Calculated properties

PBE run on Mg5Ni9P7 (P-6) finished: lattice parameter a = 9.298 Å, unit-cell edge length c = 3.649 Å
PBEsol run on MoSi2-type Au2Al, at p = 12 GPa finished: lattice parameter a = 3.243 Å, unit-cell edge length c = 8.613 Å, D_calc = 15.43 g/cm³, average distance from each atom to its closest neighbor = 2.661 Å, minimum first-shell distance around Al = 2.661 Å, longest center-to-vertex distance in the Al coordination polyhedron = 3.243 Å
PBEsol run on CsCl-type MgAu, at p = 8 GPa finished: lattice parameter a = 3.180 Å, D_calc = 11.43 g/cm³, average distance from each atom to its closest neighbor = 2.754 Å, minimum first-shell distance around Mg = 2.754 Å, longest center-to-vertex distance in the Mg coordination polyhedron = 2.754 Å, relative volume variation = -6.926 % [measured: MgAu (CsCl type, Pm-3m) at ambient pressure: a = 3.26 Å]
PBEsol run on 10H-carborundum (P3m1), +3.6% (0001) biaxial strain finished: lattice parameter a = 3.189 Å, unit-cell edge length c = 25.00 Å, D_calc = 3.023 g/cm³, average distance from each atom to its closest neighbor = 1.897 Å, minimum first-shell distance around C = 1.894 Å, longest center-to-vertex distance in the C coordination polyhedron = 1.940 Å [measured: unstrained SiC (10H, P3m1): a = 3.08, c = 25.18 Å; unstrained SiC (6H, P63mc): density 3.211 g/cm³ (300 K)]
PBE+U run on CsFeS2O8 (P-3m1) finished: lattice parameter a = 5.199 Å, unit-cell edge length c = 8.733 Å
PBE run on Ti3PtSi4 (Pm), -0.75% biaxial strain in the (010) plane finished: lattice parameter a = 4.919 Å, b = 3.757 Å, unit-cell edge length c = 6.409 Å, D_calc = 6.324 g/cm³, average distance from each atom to its closest neighbor = 2.475 Å, minimum first-shell distance around Pt = 2.448 Å
PBE run on ZrCr6AlSn5 (P-6m2) finished: lattice parameter a = 5.287 Å, unit-cell edge length c = 8.988 Å
PBE run on ordered Mg0.25Zn0.75O (Pmm2), +0.8% strain applied along the [100] axis finished: lattice parameter a = 3.299 Å, b = 6.536 Å, unit-cell edge length c = 4.569 Å, D_calc = 4.794 g/cm³, average distance from each atom to its closest neighbor = 1.994 Å, minimum first-shell distance around Zn = 1.997 Å
PBEsol run on Ni3AuCu2Sn2 (Pm), -2.4% (001) biaxial strain finished: lattice parameter a = 5.234 Å, b = 4.211 Å, unit-cell edge length c = 5.351 Å, D_calc = 11.07 g/cm³, average distance from each atom to its closest neighbor = 2.535 Å, minimum first-shell distance around Cu = 2.498 Å
PBE run on NbNBr, freestanding sheet finished: lattice parameter a = 3.317 Å, average distance from each atom to its closest neighbor = 2.291 Å, distance between the outermost atomic planes = 2.733 Å
PBE run on Mg6Zn2BN (P4/mmm) finished: lattice parameter a = 4.447 Å, unit-cell edge length c = 8.819 Å, D_calc = 2.870 g/cm³, average distance from each atom to its closest neighbor = 2.360 Å
PBEsol run on ordered Ga0.5Al0.5P0.75As0.25 (Pm), +3.6% (100) biaxial strain finished: lattice parameter a = 6.668 Å, b = 4.038 Å, unit-cell edge length c = 6.986 Å, D_calc = 3.402 g/cm³, average distance from each atom to its closest neighbor = 2.389 Å, minimum first-shell distance around Al = 2.389 Å
PBEsol run on Ga2Al2AsSb3 (R3m), -1.5% biaxial strain in the (0001) plane finished: lattice parameter a = 4.206 Å, unit-cell edge length c = 42.12 Å, D_calc = 4.890 g/cm³, average distance from each atom to its closest neighbor = 2.565 Å, minimum first-shell distance around As = 2.461 Å, longest center-to-vertex distance in the As coordination polyhedron = 2.537 Å
rev-vdW-DF2 run on Pt3SeS5 (P3m1) finished: lattice parameter a = 3.616 Å, unit-cell edge length c = 14.75 Å, D_calc = 8.198 g/cm³, average distance from each atom to its closest neighbor = 2.423 Å, minimum first-shell distance around Pt = 2.410 Å, longest center-to-vertex distance in the Pt coordination polyhedron = 2.495 Å
PBE run on In8N5P3 (P3m1), -3% (0001) biaxial strain finished: lattice parameter a = 3.682 Å, unit-cell edge length c = 25.47 Å, D_calc = 6.007 g/cm³, average distance from each atom to its closest neighbor = 2.273 Å, minimum first-shell distance around In = 2.158 Å, longest center-to-vertex distance in the In coordination polyhedron = 2.520 Å
PBEsol run on MnS (R-3m), +0.8% biaxial strain in the (0001) plane finished: lattice parameter a = 3.601 Å, unit-cell edge length c = 8.592 Å, D_calc = 4.492 g/cm³, average distance from each atom to its closest neighbor = 2.524 Å, minimum first-shell distance around Mn = 2.524 Å, longest center-to-vertex distance in the Mn coordination polyhedron = 2.524 Å [measured: unstrained MnS (α, Fm-3m): density 3.99 g/cm³ (pycnometry)]
PBEsol run on ordered Cd0.25Zn0.75O (Pm), -1% strain applied along the [010] axis finished: lattice parameter a = 5.385 Å, b = 3.267 Å, unit-cell edge length c = 5.827 Å, D_calc = 6.035 g/cm³, average distance from each atom to its closest neighbor = 1.989 Å, minimum first-shell distance around Cd = 2.157 Å
LDA run on Cu3Sn (P6_3/mmc), -2% (0001) biaxial strain finished: lattice parameter a = 5.323 Å, unit-cell edge length c = 4.271 Å, D_calc = 9.803 g/cm³, average distance from each atom to its closest neighbor = 2.553 Å, minimum first-shell distance around Cu = 2.516 Å, longest center-to-vertex distance in the Cu coordination polyhedron = 2.807 Å [measured: unstrained Cu3Sn (orthorhombic Cu3Ti type, Pmmn): density 8.9 g/cm³]
PBEsol run on Ga3P2As (P3m1) finished: lattice parameter a = 3.896 Å, unit-cell edge length c = 9.546 Å, D_calc = 4.580 g/cm³, average distance from each atom to its closest neighbor = 2.367 Å
PBEsol run on SnCdGe2N4 (Cm) finished: lattice parameter a = 8.846 Å, b = 5.664 Å, unit-cell edge length c = 5.163 Å, D_calc = 6.655 g/cm³, average distance from each atom to its closest neighbor = 1.929 Å, conventional unit cell angle β = 123.5 deg
PBE run on KMnS2 (C2/c), +0.8% uniaxial strain along [100] finished: lattice parameter a = 7.174 Å, b = 11.46 Å, unit-cell edge length c = 5.241 Å, D_calc = 2.630 g/cm³, average distance from each atom to its closest neighbor = 2.470 Å, minimum first-shell distance around K = 3.331 Å
r2SCAN run on ZnGeTi2O6 (R3), -3% (0001) biaxial strain finished: lattice parameter a = 4.986 Å, unit-cell edge length c = 15.35 Å, D_calc = 4.971 g/cm³, average distance from each atom to its closest neighbor = 1.906 Å, minimum first-shell distance around O = 1.850 Å, longest center-to-vertex distance in the O coordination polyhedron = 2.011 Å
PBE run on ZrTi2Ni9 (R-3m) finished: lattice parameter a = 5.162 Å, unit-cell edge length c = 18.95 Å
PBE run on WTaTe4, sheet finished: lattice parameter a = 3.364 Å, b = 6.534 Å, average distance from each atom to its closest neighbor = 2.785 Å, distance between the outermost atomic planes = 4.300 Å, minimum first-shell distance around Ta = 2.771 Å, longest center-to-vertex distance in the Ta coordination polyhedron = 2.939 Å
PBEsol run on RuW2NbO8 (Cmmm), at p = 12 GPa finished: lattice parameter a = 6.786 Å, b = 6.826 Å, unit-cell edge length c = 5.497 Å, D_calc = 8.995 g/cm³, average distance from each atom to its closest neighbor = 1.946 Å, minimum first-shell distance around Ru = 1.914 Å
rev-vdW-DF2 run on Ga2AlB3N6 (R3), at p = 6 GPa finished: lattice parameter a = 4.879 Å, unit-cell edge length c = 17.35 Å, D_calc = 3.939 g/cm³, average distance from each atom to its closest neighbor = 1.556 Å, minimum first-shell distance around Ga = 1.778 Å, longest center-to-vertex distance in the Ga coordination polyhedron = 1.786 Å
rev-vdW-DF2 run on ordered GeS0.25Se0.75 (Pm), -1.6% (001) biaxial strain finished: lattice parameter a = 4.319 Å, b = 3.777 Å, unit-cell edge length c = 10.97 Å, D_calc = 5.194 g/cm³, average distance from each atom to its closest neighbor = 2.533 Å, minimum first-shell distance around Ge = 2.440 Å
PBE+D3(BJ) run on NaBH8O7 (P-1) finished: lattice parameter a = 6.614 Å, b = 6.981 Å, unit-cell edge length c = 7.239 Å, D_calc = 1.800 g/cm³, average distance from each atom to its closest neighbor = 1.153 Å, minimum first-shell distance around H = 0.978 Å [measured: a = 6.837 Å (single crystal, single-crystal X-ray diffraction, on the paper's own axes), density 1.7 g/cm³]
PBEsol run on Si3Sb4 (P6_3/m) finished: lattice parameter a = 10.82 Å, unit-cell edge length c = 4.331 Å, D_calc = 4.321 g/cm³, average distance from each atom to its closest neighbor = 2.619 Å, shortest interatomic distance involving Si = 2.602 Å
r2SCAN+D3(BJ) run on NbOCl3 (niobium oxide trichloride) (P4_2/mnm), at p = 4.5 GPa finished: lattice parameter a = 10.20 Å, unit-cell edge length c = 3.760 Å, D_calc = 3.656 g/cm³, average distance from each atom to its closest neighbor = 2.169 Å, minimum first-shell distance around O = 1.897 Å, longest center-to-vertex distance in the O coordination polyhedron = 1.897 Å [measured: NbOCl3 (P42/mnm) at ambient pressure: density 3.05 g/cm³; NbOCl3 (tetragonal, P42/mnm) at ambient pressure: a = 10.87, c = 3.96 Å]
r2SCAN run on In3PAsSb (Cm), +1.5% strain applied along the [100] axis finished: lattice parameter a = 14.73 Å, b = 4.366 Å, unit-cell edge length c = 6.167 Å, D_calc = 5.309 g/cm³, average distance from each atom to its closest neighbor = 2.629 Å, minimum first-shell distance around P = 2.574 Å
PBEsol run on ordered Mg0.75Zn0.25O (Pm-3m) finished: lattice parameter a = 4.228 Å, D_calc = 4.444 g/cm³, average distance from each atom to its closest neighbor = 2.114 Å